DFT results

Task: estimate the r2SCAN result for rock-salt hafnium nitride (uniaxial [110] strain of -0.8%) (remark: without LO-TO splitting).
Answer: ω_max(Γ) 500 cm^-1

Task: estimate the PBEsol result for gallium antimonide (at 2 gigapascals).
Answer: bulk elastic modulus 62 GPa
Measurements on GaSb (F-43m) at ambient pressure find a bulk modulus of 57.92 GPa.

Q: What does PBEsol+D3(BJ) give for α-tin in #227 (+0.5% biaxial strain parallel to (001))?
A: The electronic DOS in a window of about ±0.2 eV centered on the Fermi energy is 0.068 states/eV per atom.

Task: estimate the PBEsol result for monoclinic tantalum diantimonide in #12 (using the TaAs2 cell parameters).
Answer: average nearest-neighbor distance ⟨dNN⟩ 2.614 Å and mean distance between the Sb site and its first-shell neighbors 2.703 Å

Q: What does PBEsol give for hexagonal vanadium diboride (uniaxially strained by +1.5% along [11-20], zero transverse strain)?
A: The minimum optical phonon frequency ω_min at the Γ point (imaginary modes negative) is 466.2 cm^-1, the e-ph coupling constant is 0.317 and the mean free path of electrons at 300 K is 9.446 nm.

Task: estimate the AM05 result for Ti2CGe MAX phase in P63/mmc.
Answer: V/N 13 Å³ per atom

Q: What does MACE-MPA-0 (machine-learned potential) give for trigonal scandium aluminum nitride ScAl2N3 in #156 (uniaxial [0001] strain of +1%)?
A: The strain energy Es is 0.905 meV/atom and the uniaxial normal stress (compression negative) is 2.418 GPa.

Q: What does WC give for trigonal Ru-Rh compound RuRh in #164?
A: The electronic DOS in a window of about ±0.2 eV centered on the Fermi energy is 0.997 states/eV per atom and the avg. Fermi velocity vF is 4.648 10⁵ m/s.

Task: estimate the LDA result for tetragonal Ta-Al compound TaAl2 in #139.
Answer: electronic DOS in a window of about ±0.2 eV centered on the Fermi energy 0.636 states/eV per atom and avg. Fermi velocity vF 5.476 10⁵ m/s

Task: estimate the r²SCAN+SOC result for rock-salt tin telluride in #225.
Answer: V/N 32 Å³ per atom
When SnTe (Fm-3m) is measured, the volume is 31.55 Å³/atom (diffraction).

Q: What does GFN1-xTB (tight binding) give for B2NAs in P-4m2 (+3% uniaxial strain along [110], other dimensions held)?
A: The strain energy Es is 10.21 meV/atom and the uniaxial normal stress (compression negative) is 11.20 GPa.

Q: What does r2SCAN give for cubic lithium in #229 (-0.75% biaxial strain parallel to (111))?
A: The electronic DOS in a window of about ±0.2 eV centered on the Fermi energy is 0.437 states/eV per atom, the avg. Fermi velocity vF is 9.302 10⁵ m/s, the free-carrier plasma energy averaged over all directions is 6.984 eV, the Drude ħω_p (ab-plane component) is 7.002 eV, the Drude plasma frequency for light polarized along c is 6.947 eV and the direction-averaged ρλ is 9.602 10⁻¹⁶ Ω m².
In experiments on unstrained Li (Im-3m), the plasma energy is 6.4 eV (Drude fit to optical data) and the plasma energy is 6.4 eV (by fitting optical data).

Task: estimate the GLLB-SC result for In2AlN3 in P-3m1 (+1.2% uniaxial strain along [0001]).
Answer: calculated Eg^dir 1.979 eV

Q: What does r2SCAN give for L12 YIn3 (at 8 gigapascals) (remark: doubtful)?
A: The avg. Fermi velocity vF is 6.843 10⁵ m/s.

Q: What does PBEsol give for epsilon-FeSi in P213 (at 3 GPa)?
A: The V/N is 11 Å³ per atom.

Task: estimate the PBEsol+D3(BJ) result for rhombohedral potassium lanthanum telluride KLaTe2 in #166.
Answer: V/N 36 Å³ per atom
In the lab, it shows a volume of 38.36 Å³/atom (diffraction).

Task: estimate the LDA result for InBP2 in P-4m2 (remark: without LO-TO splitting).
Answer: ω_max(Γ) 644 cm^-1

Task: estimate the PBEsol on HSE06 bands + spin-orbit coupling result for InGaN2 in R-3m.
Answer: 300 K ab-plane hole mobility μh 56.70 cm²/(V s), hole mobility along the c axis at 300 K 106.1 cm²/(V s), 300 K mobility of holes in the loading direction 106.1 cm²/(V s) and mean transverse hole mobility μh (⊥ loading axis, T = 300 K) 56.70 cm²/(V s)

Task: estimate the PBEsol result for otavite (CdCO3) in R-3c (at 3 GPa).
Answer: minimum optical phonon frequency ω_min at the Γ point (imaginary modes negative) 73.69 cm^-1, Tr(κL)/3 at 300 K 4.426 W/m·K, lattice thermal conductivity perpendicular to the c axis at 300 K 4.519 W/m·K, lattice thermal conductivity parallel to c (300 K) 4.242 W/m·K and average lattice thermal conductivity of the isotopically pure crystal at 300 K 4.458 W/m·K

Task: estimate the PBE result for trigonal magnesium cadmium sulfide MgCdS2 in #156.
Answer: calculated Eg^dir 1.916 eV

Q: What does GW (G₀W₀@PBEsol) give for 2H-tin disulfide in #164?
A: The calculated Eg^dir is 2.421 eV.
As measured, it has a smallest direct gap of 2.88 eV (CdI2 type, single crystal, forbidden direct transitions, optical absorption).

Q: What does PBEsol give for RuRhAl2 in P4/mmm (2 + 2 superlattice)?
A: The ΔHf is -0.9 eV per atom.

Q: What does PBEsol give for AlB2-type magnesium diboride in #191 (at 20 gigapascals)?
A: The a-axis lattice constant is 2.974 Å, the lattice constant c is 3.322 Å, the D_calc is 2.996 g/cm^3, the average nearest-neighbor distance ⟨dNN⟩ is 1.941 Å, the shortest Mg–neighbor distance in the first coordination shell is 2.389 Å and the longest center-to-vertex distance in the Mg coordination polyhedron is 2.389 Å.
In the lab, MgB2 (P6/mmm) at ambient pressure shows a = 3.086, c = 3.521 Å (polycrystal, 298 K, sintered 1100 C 1 h, XRD Rietveld refinement). In the lab, MgB2 (hexagonal, P6/mmm) at ambient pressure shows a density of 2.63 g/cm³ (theoretical density from lattice).

Q: What does LDA give for cubic Ru-Ni-Al compound RuNiAl2 in #225?
A: The V/N is 12 Å³ per atom.